{"compound": "CsTiO6Cl", "space_group": "P312, #149", "system": "+2.4% (0001) biaxial strain", "method": "r²SCAN", "remark": "without LO-TO splitting", "top optical phonon [cm⁻¹]": 735}
{"compound": "Sn3Ge2Si", "space_group": "P3m1, #156", "method": "LDA", "remark": "without LO-TO splitting", "top optical phonon [cm⁻¹]": 347}
{"compound": "ferroelectric LiNbO3", "system": "-1% (0001) biaxial strain", "method": "r²SCAN", "remark": "without LO-TO splitting", "top optical phonon [cm⁻¹]": 893, "observed": "unstrained LiNbO3 (R-3): highest zone-centre phonon 738 cm⁻¹ (powder, Raman scattering)"}
{"compound": "Au2Ga2S3Se", "space_group": "C2, #5", "method": "GAM", "remark": "without LO-TO splitting", "top optical phonon [cm⁻¹]": 315}
{"compound": "Ga3AlAsSb3", "space_group": "Cm, #8", "system": "lattice fixed to that of Ga3AlPSb3", "method": "MACE-MPA-0 (machine-learned potential)", "remark": "without LO-TO splitting", "top optical phonon [cm⁻¹]": 318}
{"compound": "SrCaO2", "space_group": "I41/amd", "system": "-3% uniaxial strain along [110]", "method": "r2SCAN+D3(BJ)-ATM", "remark": "without LO-TO splitting", "top optical phonon [cm⁻¹]": 373}
{"compound": "In3Ga5P2As6", "space_group": "R3m, #160", "method": "r²SCAN", "remark": "without LO-TO splitting", "top optical phonon [cm⁻¹]": 363}
{"compound": "K2PbHfTe4", "space_group": "P2/m", "system": "at 0.5 GPa", "method": "PET-OMAD-S (machine-learned potential)", "remark": "without LO-TO splitting", "top optical phonon [cm⁻¹]": 154}
{"compound": "K2ZnGeCl6", "space_group": "R3, #146", "method": "r²SCAN", "remark": "without LO-TO splitting", "top optical phonon [cm⁻¹]": 347}
{"compound": "W2Ta", "space_group": "Cmcm, #63", "system": "lattice fixed to that of W2Mo", "method": "MACE-MPA-0 (machine-learned potential)", "remark": "without LO-TO splitting", "top optical phonon [cm⁻¹]": 232}
{"compound": "TaZn2Si", "space_group": "P4/mmm, #123", "method": "PET-OMat-S (machine-learned potential)", "remark": "without LO-TO splitting", "top optical phonon [cm⁻¹]": 274}
{"compound": "ZrPtS3Te", "space_group": "P3m1, #156", "method": "LDA", "remark": "without LO-TO splitting", "top optical phonon [cm⁻¹]": 324}
{"compound": "ScZr3N", "space_group": "Pm-3m, #221", "method": "SOGGA11", "remark": "without LO-TO splitting", "top optical phonon [cm⁻¹]": 449}
{"compound": "BaMgAg2V2O8", "space_group": "P-3", "system": "+2.25% uniaxial strain along [1-100]", "method": "r²SCAN", "remark": "without LO-TO splitting", "top optical phonon [cm⁻¹]": 877}
{"compound": "MgHfAu2Si2", "space_group": "P-6m2, #187", "method": "PBEsol", "remark": "without LO-TO splitting", "top optical phonon [cm⁻¹]": 336}
{"compound": "ScCoSi", "space_group": "P4/nmm, #129", "system": "lattice fixed to that of LuCoSi", "method": "PBEsol", "remark": "without LO-TO splitting", "top optical phonon [cm⁻¹]": 361}
{"compound": "Sn3Si5", "space_group": "P-43m", "method": "PBEsol", "remark": "without LO-TO splitting", "top optical phonon [cm⁻¹]": 424}
{"compound": "Cd4SSeTe2", "space_group": "P-42m, #111", "system": "[001], [100] shear strain component = +4.5%", "method": "PET-OMAD-S+D3(BJ) (machine-learned potential)", "remark": "without LO-TO splitting", "top optical phonon [cm⁻¹]": 261}
{"compound": "GeSi5C5Sn", "space_group": "P3m1, #156", "system": "10 GPa", "method": "r²SCAN", "remark": "without LO-TO splitting", "top optical phonon [cm⁻¹]": 933}
{"compound": "Sc2S", "space_group": "P4/nmm, #129", "system": "+1.5% (100) biaxial strain", "method": "HISS", "remark": "without LO-TO splitting", "top optical phonon [cm⁻¹]": 333}
{"compound": "MnGaSi", "space_group": "I4/mmm, #139", "system": "-2% (001) biaxial strain", "method": "SevenNet-0 (machine-learned potential)", "remark": "doubtful: it relaxed to a cell whose proportions differ from the given one's by over 8%; without LO-TO splitting", "top optical phonon [cm⁻¹]": 309}
{"compound": "YAgSSe", "space_group": "Cmm2, #35", "method": "PBEsol", "remark": "without LO-TO splitting", "top optical phonon [cm⁻¹]": 298}
{"compound": "Al2Cu2S2TeSe", "space_group": "Cm, #8", "system": "lattice fixed to that of Sc2Cu2S2TeSe", "method": "r²SCAN", "remark": "doubtful: a control may not isolate what it is meant to, or may not be quite as described; without LO-TO splitting", "top optical phonon [cm⁻¹]": 381}
{"compound": "V5Pd", "space_group": "Cmmm, #65", "system": "1.5 GPa", "method": "HSE06", "remark": "without LO-TO splitting", "top optical phonon [cm⁻¹]": 308}